AgCdMnF6 (C2/c); PBE+U; mean atomic volume 14.8 Å^3/atom
InGa5P3Sb3 (Cm); LDA; mean atomic volume 24.4 Å^3/atom
trigonal In2NAs (P3m1), -1% equibiaxial strain in (10-10); PET-OMAD-S (machine-learned potential); mean atomic volume 21.1 Å^3/atom
rhombohedral B5NP2As2 (R3m); PET-MAD-S 1.6 (machine-learned potential); mean atomic volume 11.4 Å^3/atom
trigonal LaCrTeO6 (P-31c); r²SCAN; mean atomic volume 13.4 Å^3/atom
NiAs-type AlP (P63/mmc), +1% equibiaxial strain in (0001); r²SCAN; mean atomic volume 16.2 Å^3/atom
RuPt2NiSi4 (Pm); PBEsol; mean atomic volume 13.8 Å^3/atom
zinc-blende TaC; PET-MAD-S 1.6 (machine-learned potential); mean atomic volume 14.0 Å^3/atom [lab value: TaC (Fm-3m): volume 11.04 Å³/atom (diffraction)]
CaZnO2 (P3m1); rigid-ion Morse (force field); mean atomic volume 11.3 Å^3/atom
orthorhombic Os2B3C (Pmn21), P = 8 GPa; PBE; mean atomic volume 8.9 Å^3/atom
cubic AgCo2Sn (F-43m); MACE-MPA-0 (machine-learned potential); mean atomic volume 15.1 Å^3/atom
HgTe (P3221); PBE+D3(BJ); mean atomic volume 30.2 Å^3/atom [lab value: HgTe (F-43m): volume 33.50 Å³/atom (diffraction)]